First-principles data

GFN1-xTB (tight binding) gives trigonal Al6As5P in P31m, No. 157 a bulk modulus of 68 GPa. MACE-MPA-0 (machine-learned potential) gives Mg4Sn3SiN8 in P3m1 a bulk modulus of 126 GPa. LDA predicts that orthorhombic ordered Ta0.25Nb0.75N in Pmm2, No. 25 has a bulk modulus of 360 GPa. SevenNet-0 (machine-learned potential) gives trigonal YbMg2SbBi in P3m1, No. 156 a bulk modulus of 32 GPa. PBE gives orthorhombic rhodium iridium oxide (RhIrO4) in Cmmm, No. 65 a bulk modulus of 250 GPa. PET-MAD-S 1.6 (machine-learned potential) predicts that monoclinic ordered CuAl0.5In0.5W2O8 in C2, No. 5 has a bulk modulus of 129 GPa. PBE gives monoclinic ordered GaP0.5As0.5 in C2, No. 5 a bulk modulus of 69 GPa. MACE-MPA-0 (machine-learned potential) gives trigonal magnesium cadmium zinc oxide (Mg2CdZn3O6) in P31m, No. 157 a bulk modulus of 112 GPa. MACE-MPA-0 (machine-learned potential) gives tetragonal strontium zirconium tin oxide (Sr2ZrSnO6) in P4/mmm, No. 123 a bulk modulus of 145 GPa. When ScAlO3 (Pnma) is measured, the bulk modulus is 218 GPa (isothermal equation of state from diffraction to 5.2 GPa). MACE-MPA-0+D3(BJ) (machine-learned potential) predicts that rhombohedral ScAlO3 (scandium aluminate) in R-3, No. 148 has a bulk modulus of 203 GPa. Experimentally, Pt (Fm-3m) has a bulk modulus of 277 GPa (equation of state from compression to 100 GPa). PW91 predicts that Pt (platinum) has a bulk modulus of 249 GPa. MACE-MPA-0 (machine-learned potential) predicts that cubic Na-Cd-Ga compound NaCdGa2 in Fm-3m, No. 225 has a bulk modulus of 33 GPa. MACE-MPA-0+D3(BJ) (machine-learned potential) predicts that rhombohedral ordered Na0.5Li0.5NO3 in R-3, No. 148 has a bulk modulus of 39 GPa. PET-OMat-S+D3(BJ) (machine-learned potential) predicts that monoclinic Li3PSeS3 in Cm, No. 8 has a bulk modulus of 37 GPa. PBEsol gives Sn2Si5C in P-42m a bulk modulus of 85 GPa. SevenNet-0+D3(BJ) (machine-learned potential) gives SbNbN2Cl2 in R3m a bulk modulus of 44 GPa. MACE-MPA-0 (machine-learned potential) gives monoclinic lanthanum yttrium lutetium oxide (LaY2LuO6) in Cm, No. 8 a bulk modulus of 101 GPa. MACE-MPA-0 (machine-learned potential) gives tetragonal CeLaO2Te in I4mm, No. 107 a bulk modulus of 64 GPa. PET-OMAD-S (machine-learned potential) gives orthorhombic yttrium scandium indium nitride (YScInN3) in Imm2, No. 44 a bulk modulus of 171 GPa. PET-OMAD-S+D3(BJ) (machine-learned potential) gives BiSbSe3 in R3m a bulk modulus of 49 GPa. MACE-MPA-0 (machine-learned potential) predicts that cubic manganese iron palladium silicide (MnFePdSi) in F-43m, No. 216 has a bulk modulus of 156 GPa. EAM (force field) predicts that orthorhombic Co-Pt-Ni compound CoPt2Ni2 in Imm2, No. 44 has a bulk modulus of 198 GPa. SevenNet-0 (machine-learned potential) gives orthorhombic tantalum vanadium nitride (TaVN2) in Amm2, No. 38 a bulk modulus of 322 GPa. MACE-MPA-0 (machine-learned potential) gives monoclinic ordered Hf0.5Ti0.5TaSi4 in Cm, No. 8 a bulk modulus of 168 GPa. In the lab, HgS (phase not stated) shows a bulk modulus of 68.6 GPa. PET-OMAD-S (machine-learned potential) predicts that zinc-blende mercury sulfide has a bulk modulus of 58 GPa. MACE-MPA-0 (machine-learned potential) predicts that cubic NbBaO3 has a bulk modulus of 156 GPa. GFN1-xTB (tight binding) gives Al3InP4 in P-43m a bulk modulus of 69 GPa. rigid-ion Morse (force field) predicts that triclinic SnTiSiO6 in P1, No. 1 has a bulk modulus of 59 GPa. PET-OMat-S (machine-learned potential) gives CoPdNi4Si12 in Cmmm a bulk modulus of 150 GPa. MACE-MPA-0 (machine-learned potential) predicts that orthorhombic Ru-Pt compound Ru11Pt in Pmm2, No. 25 has a bulk modulus of 346 GPa. PET-OMat-S (machine-learned potential) gives trigonal TaSiC2 in P3m1, No. 156 a bulk modulus of 189 GPa. PBEsol gives Co3RuSi8 in Pm-3m a bulk modulus of 193 GPa.